First-principles data

When SnCdF6 (space group No. 148) (biaxially strained by +3% in the (0001) plane) is calculated with PBE0, the calculated band gap is 6.67 eV. We ran PBE+D3(BJ) on NbBiCl8 (space group No. 12) (using the BiNbBr8 cell parameters) and found that its calculated band gap is 0.66 eV. When zinc silicon nitride (space group No. 156) (+1% strain applied along the [0001] axis) is calculated with GW (G0W0 from PBE), the calculated band gap is 1.69 eV. When AgCa (space group No. 63) (biaxially strained by +0.5% in the (001) plane) is calculated with GGA-PBE, the calculated band gap is 0.00 eV. We ran HSE06@PBE on LaNbO4 (space group P2/c) and found that its calculated band gap is 5.35 eV. When LaNbO4 (monoclinic fergusonite, C2/c) is measured, the band gap is 4.35 eV (powder, UV-vis diffuse reflectance). We ran GGA-PBEsol on KSrCO3F (space group P-6m2) (+0.75% uniaxial strain along [0001]) and found that its calculated band gap is 4.14 eV. Measurements on unstrained KSrCO3F (P-6m2) find an optical gap of 6.36 eV (single crystal, UV transmission cut-off wavelength). When wurtzite AlP (space group P63mc) is calculated with GW (G0W0 from PBE), the calculated band gap is 2.76 eV. In the lab, AlP (zinc blende, F-43m) shows a band gap of 2.43 eV (298 K). When InTaCSn (space group No. 156) (under an applied pressure of 0.5 GPa) is calculated with GGA-PBE, the calculated band gap is 0.00 eV. We ran GGA-PBE on AlB2-type titanium diboride and found that its calculated band gap is 0.00 eV. Measurements on it find a band gap of 0 eV (a metal, no gap). We ran GW (G0W0 from PBE) on BaTiO3 (space group Amm2) and found that its calculated band gap is 4.02 eV. In the lab, BaTiO3 (P4mm) shows a band gap of 3.3 eV (n-type). We ran GW (G0W0 from PBE) on ordered Sc0.5In0.5N (space group No. 156) (biaxially strained by +0.75% in the (0001) plane) and found that its calculated band gap is 2.10 eV. When MgHgTe2 (space group P3m1) is calculated with GGA-PBEsol, the calculated band gap is 0.26 eV. When α-trisilicon tetranitride (biaxially strained by +1.5% in the (0001) plane) is calculated with HSE06@PBE, the calculated band gap is 5.80 eV. As measured, unstrained Si3N4 (P31c) has an optical gap of 5.6 eV (powder, diffuse reflectance edge). We ran PBEsol+U on VTi3O8 (space group No. 21) and found that its calculated band gap is 0.00 eV. We ran PBE+D3(BJ) on NbSeTe (space group No. 187) (30% unlike-species pairs, P-6m2 ordering) and found that its calculated band gap is 0.00 eV. We ran HSE06@PBE on SnHfO4 (space group No. 13) (biaxially strained by -1.2% in the (010) plane) and found that its calculated band gap is 4.97 eV.